Calculated properties

K4ZnBi2 in C2221
functional: r2SCAN+rVV10
number of electrons in occupied 6p states per Bi atom: 4.6
occupied Bi 6p band center relative to the valence band maximum: -0.84 eV

CaRh8Y3 in #160
functional: r2SCAN
unscreened Drude ħω_p: 4.11 eV
minimum unscreened plasma energy over polarizations: 4.01 eV
energy of the lowest plasmon mode: 9.81 eV
plasmonic FOM (−Re ε/Im ε) at 633 nm: 0.74
absorptance averaged over the solar spectrum in the opaque limit: 33 %
light transmittance τ_v of a 10 nm layer: 23 %

YZn in Pnma
functional: r2SCAN
atomic volume: 23.4 Å^3/atom
observed: YZn (Pm-3m): volume 22.56 Å³/atom (diffraction)

Ce2N6NdTb3 in #12
functional: r2SCAN
enthalpy of formation: -1.80 eV atom⁻¹

Co2Eu2O2SSe in #156
functional: r2SCAN
number of electrons in occupied 5d states per Eu atom: 1.2
occupied Eu 5d band center relative to the Fermi level: -4.37 eV
number of electrons in occupied 4f states per Eu atom: 6.7
occupied Eu 4f band center relative to the Fermi level: -0.37 eV
number of electrons in occupied 3d states per Co atom: 7.5
occupied Co 3d band center relative to the Fermi level: -2.92 eV

Ge2RhYZn in #119
functional: r2SCAN
V_zz at the Y nucleus: 0.86 ×10²¹ V/m²
asymmetry parameter of the electric field gradient at Y: 0.00
V_zz at the Rh nucleus: -0.60 ×10²¹ V/m²
asymmetry parameter of the electric field gradient at Rh: 0.00
V_zz at the Zn nucleus: 1.15 ×10²¹ V/m²
asymmetry parameter of the electric field gradient at Zn: 0.00

Ba3LaO4 in #139
functional: r2SCAN
reflectivity for light of wavelength 450 nm: 5 %
reflectivity for light of wavelength 550 nm: 4 %
reflectivity for light of wavelength 633 nm: 1 %
reflectivity for light of wavelength 650 nm: 1 %

Sr2AgAl3 in Cm
functional: r2SCAN
V_zz at the Ag nucleus: 5.29 ×10²¹ V/m²
asymmetry parameter of the electric field gradient at Ag: 0.11

CaLa2RuY in #123
functional: r2SCAN
wavelength of the reflectance dip: 520 nm
minimum reflectance of the dip: 49 %

PuSe2Tl in #166
functional: r2SCAN+rVV10
DOS effective mass m_d* of the conduction band: 17 m_0
conduction-band effective DOS at 300 K: 1.7e+21 cm^-3
energy difference from the first conduction band to the next with the same spin: 0.00 eV
m_h: 0.66 m_0
hole DOS effective mass: 1.1 m_0
effective density of states in the valence band at 300 K: 3e+19 cm^-3

Al2TiCl8 in C2/c
functional: r2SCAN+U+rVV10
elastic constant C11: 25.5 GPa
elastic constant C12: 10.3 GPa
elastic constant C13: 9.0 GPa
elastic constant C22: 17.0 GPa
elastic constant C23: 6.3 GPa
elastic constant C33: 25.0 GPa

GaScSn2 in #123
functional: r2SCAN
reflectivity for light of wavelength 450 nm: 66 %
reflectivity for light of wavelength 550 nm: 70 %
reflectivity for light of wavelength 633 nm: 73 %
reflectivity for light of wavelength 650 nm: 73 %